| crystal | symmetry | system | theory | remark | result | experiment |
|---|---|---|---|---|---|---|
| (0 2 1)-oriented AlAc$_3$S$_6$ surface | Cmc2$_1$ | - | r²SCAN+rVV10 | - | surface energy per unit area 0.7 J/m2 | - |
| ferroelectric NbLiO$_3$ | R3c | point defect V$_\text{Nb}^{0}$, in the niobium-rich limit | r2SCAN meta-GGA | - | formation energy E$_f$ 13.8 eV | - |
| (1 0 1)-oriented Sn$_4$FeMn surface | I422 | - | r2SCAN meta-GGA | - | surface energy per unit area 0.7 J/m2 | - |
| PdFe$_3$ | Fm-3m | point defect V$_\text{Pd}^{0}$ | r2SCAN meta-GGA | - | change in net magnetic moment per vacancy -2.57 μB | - |
| MnMg$_2$F$_6$ | P-31m | - | r²SCAN+rVV10 | - | maximum local moment m$_{max}$ 4.29 μB; spontaneous magnetization 0.00 T; energy of the lowest non-ferromagnetic order relative to the ferromagnetic state -1 meV per magnetic atom | - |
| SnTi$_5$Mg$_4$O$_{16}$ | Cm | - | DD-r²SCANH with spin-orbit coupling | - | DD-r²SCANH E$_g$(min. direct) − E$_g$(fundamental) 0.09 eV | - |
| WLi$_4$O$_5$ | I4 | - | an optimally tuned hybrid (PBE-based) | - | tuned short-range exact-exchange mixing parameter 26.3 %; Wannier spread Ω of the orbital used for tuning 1.02 Å² | - |
| GaTmS$_3$ | P2$_1$/m | - | HSE06+D3 | - | formation energy per atom -1.5 eV/atom | - |
| InCs$_3$As$_2$ | Ibam | - | r²SCAN+rVV10 | - | formation energy per atom -0.6 eV/atom | - |
| SnGa$_4$O$_8$ | C2/m | - | HSE06 hybrid DFT | - | min[E$_{CB2}$(k) − E$_{CB1}$(k)] for k near the CBM (HSE06, up to 5 eV) 2.95 eV | - |
| (-4 1 1)-oriented Al$_8$In$_3$YSb$_{12}$ surface | P1 | - | r2SCAN meta-GGA | - | surface energy per unit area 0.6 J/m2 | - |
| CdPbSbP | Cc | - | r²SCAN+rVV10 | - | energy cost of the most favourable interchange of two atoms of different species 0.45 eV | - |
| Ni$_5$B$_2$ | C2/c | point defect Fe$_\text{i}$ | r2SCAN meta-GGA | with the framework broken | binding energy for single-Fe insertion -2.57 eV | - |
| Cu$_3$BaO$_4$ | Cmmm | - | r²SCAN+rVV10 | - | V/N 15 Å³ per atom | volume = 14.80 Å³/atom (diffraction) |
| La3NbO7 | Cmcm | - | G0W0@r²SCAN (with r²SCAN's spin-orbit coupling added) | - | calculated lowest direct G₀W₀ quasiparticle gap including SOC 4.94 eV; calculated G0W0+SOC direct–fundamental gap difference 0.09 eV | - |
| (2 2 1)-oriented In$_3$Mg surface | Pm-3m | - | r²SCAN+rVV10 | - | vacuum work function 4.0 eV | - |